Formula & Symmetry & System & Method & Remark & Result & experiment \\
\hline
Hf4CoGa & P4/mcc & - & DFT-PBEsol & - & mean atomic volume 18 Å³ per atom & - \\
MgTe & F-43m & -3% uniaxial strain along [111] & DFT-r2SCAN & - & median energy of optical transitions 5.556 eV; energy difference ΔE with respect to the unstrained lattice 4.661 meV/atom; longitudinal stress in uniaxial tension (+) or compression (−) -1.453 GPa & - \\
TiLi2Br6 & P-31m & on the lattice of Li2HfBr6 & HSE06+D3(BJ) & - & computed direct gap E_g,dir 2.630 eV; harmonic average of the effective mass of holes over crystal directions 0.995 m₀ & - \\
FeNi3 & Pmmn & -3% biaxial strain in the (001) plane & PBEsol+DMFT & - & largest persistent d-electron local moment in the paramagnet 2.326 μ_B; maximum short-time (τ = 0) d-shell moment 2.626 μ_B & - \\
ordered CuGa0.5Al0.5O2 & P-3m1 & +1.6% biaxial strain in the (0001) plane & DFT-PBEsol & doubtful & ⟨σ_∥⟩ (tension positive) 4.446 GPa & - \\
Ge2H6O2S & Cmcm & - & rVV10 & doubtful & harmonic average of the effective mass of holes over crystal directions 1.183 m₀ & - \\
BaCaAl4O8 & Pm & -1.5% biaxial strain in the (100) plane & EV93 & - & median energy of optical transitions 11.89 eV & - \\
PdCo2GeSi2 & P4/mmm & at 6 GPa & DFT-r2SCAN & - & magnetic moment 0.2 μB per atom & - \\
NiMnCoFe3 & P4mm & +0.8% biaxial strain in the (001) plane & optB86b-vdW & - & magnetic moment 1.8 μB per atom & - \\
V5B6 & Cmmm & +1.2% biaxial strain in the (001) plane & DFT-r2SCAN & - & longest V bond length in the first coordination shell 2.357 Å; lattice strain Δd/d_0 of the (001) planes -0.634 % & - \\
ordered W0.5Mo0.5S0.5SeTe0.5 & P3m1 & -2% biaxial strain in the (0001) plane & r2SCAN+D3(BJ) & - & lattice strain Δd/d_0 of the (0001) planes 0.865 % & - \\
InCu3AuCo & P3m1 & - & PET-OMat-S (machine-learned potential) & without LO-TO splitting & ω_max(Γ) 206 cm-1 & - \\
Zn2Be2MgS5 & R3m & -1% biaxial strain in the (10-10) plane & SevenNet-l3i5 (machine-learned potential) & - & mean atomic volume 18 Å³ per atom & - \\
PtSnSSe3 & Cm & - & r2SCAN+D3(BJ) & - & harmonic average of the effective mass of holes over crystal directions 0.395 m₀; median energy of optical transitions 3.364 eV & - \\
MgB4 & Pnma & -1.2% biaxial strain in the (100) plane & DFT-HSE06 & - & longest B bond length in the first coordination shell 1.811 Å; lattice strain Δd/d_0 of the (100) planes 0.961 % & - \\
GaNi2BiO6 & R3 & - & DFT-PBEsol & - & DOS near E_F (about ±0.2 eV) 0.324 states/eV per atom; near-E_F spin polarization -35.97 %; G_H 61.54 GPa; Young's modulus (Voigt–Reuss–Hill average) 164.2 GPa; elastic stiffness coefficient c11 292.7 GPa; elastic stiffness coefficient c12 156.5 GPa & - \\
Sn3TiS7Se & R3m & - & DFT-HSE06 & - & cell length a 7.438 Å; lattice constant c 17.40 Å; density ρ 4.226 g/cm3; mean NN distance 2.509 Å; minimum distance from Sn to its nearest neighbors 2.562 Å; longest Sn bond length in the first coordination shell 2.669 Å & - \\
Cu2GeS3 & Imm2 & - & MS-PBEl & - & heat of formation -0.2 eV per atom & Cu2GeS3 (Cc): formation enthalpy -213.7 kJ/mol (298 K, EMF with Cu4RbCl3I2 solid electrolyte) \\
SnIn2PdO6 & R3 & - & DFT-PBEsol & - & heat of formation -1.2 eV per atom & - \\
Mn7Co & I4/mmm & - & DFT-PBEsol & - & mean atomic volume 11 Å³ per atom & - \\
PbCuYS3 & P2_1/m & - & DFT-PBEsol & doubtful: it relaxed to a cell whose proportions differ from the given one's by over 8% & heat of formation -1.2 eV per atom & - \\
TiVCr2N4 & Pmm2 & - & PBEsol+DMFT & - & largest persistent d-electron local moment in the paramagnet 2.376 μ_B; maximum short-time (τ = 0) d-shell moment 2.729 μ_B & - \\
Nb2NiBa3O9 & P-3m1 & - & BEEF-vdW & - & computed energy gap 1.6 eV & - \\
Ta3Zn & Pm-3n & - & LDA (VWN) & doubtful & DOS near E_F (about ±0.2 eV) 1.291 states/eV per atom & - \\
Ni7Co2Mn3 & Pmmm & -2.25% uniaxial strain along [100] & DFT-PBEsol & - & mean atomic volume 11 Å³ per atom & - \\
Hg3Ru2Y & P6/mmm & - & DFT-HSE06 & doubtful & heat of formation 0.2 eV per atom & - \\
Sc3N & R-3c & -1.5% biaxial strain in the (10-10) plane & DFT-HSE06 & - & DOS near E_F (about ±0.2 eV) 0.592 states/eV per atom & - \\
Pt2Cr & Cm & - & DFT (LDA) & - & DOS near E_F (about ±0.2 eV) 1.389 states/eV per atom & - \\
SbH4Br & P4/nmm & - & r2SCAN+D3(BJ) & - & harmonic average of the effective mass of holes over crystal directions 1.003 m₀ & - \\
MnNaKH6 & P4/nmm & - & AM05 & - & max. atomic spin moment m_s 2.976 μ_B & - \\
AuAlB4 & P6/mmm & at 3 GPa & MS2 & - & mean atomic volume 9 Å³ per atom & - \\
Os3FeTa12 & I4/mmm & - & PBEsol+DMFT & - & computed energy gap 0.0 eV & - \\